{"compound": "Sc2GeO5", "space_group": "C2/c", "system": "uniaxial strain ∥ [010]: -1%", "method": "DD-r2SCANH", "theoretical band gap [eV]": 7.58}
{"compound": "Cu2Sb-type manganese aluminum germanide", "space_group": "P4/nmm", "system": "uniaxial strain ∥ [100]: +0.5%", "method": "r²SCAN", "theoretical band gap [eV]": 0.00, "observed": "unstrained MnAlGe (P4/nmm): band gap 0 eV (metallic, no gap)"}
{"compound": "Cs3RhClF5", "space_group": "Cm", "method": "HSE", "theoretical band gap [eV]": 4.22}
{"compound": "Ag2NiAu", "space_group": "P4/mmm", "system": "under 3 GPa", "method": "TPSS", "theoretical band gap [eV]": 0.00}
{"compound": "dicalcium cuprate", "space_group": "Immm", "system": "under 5 GPa", "method": "PBEsol+DMFT", "theoretical band gap [eV]": 0.73, "observed": "Ca2CuO3 (Immm) at ambient pressure: band gap 1.7 eV (electron spectroscopy)"}
{"compound": "GeSi3", "space_group": "P3m1", "system": "lattice parameters set to SnSi3 values", "method": "HSE", "theoretical band gap [eV]": 1.00}
{"compound": "TiV2Ta3Ge3", "space_group": "Amm2", "system": "sheared by +4.5% between the [001] and [100] axes", "method": "PBEsol+DMFT", "theoretical band gap [eV]": 0.00}
{"compound": "MnCuZn6", "space_group": "P4/mmm", "system": "(001) in-plane biaxial strain of +3%", "method": "r²SCAN", "theoretical band gap [eV]": 0.00}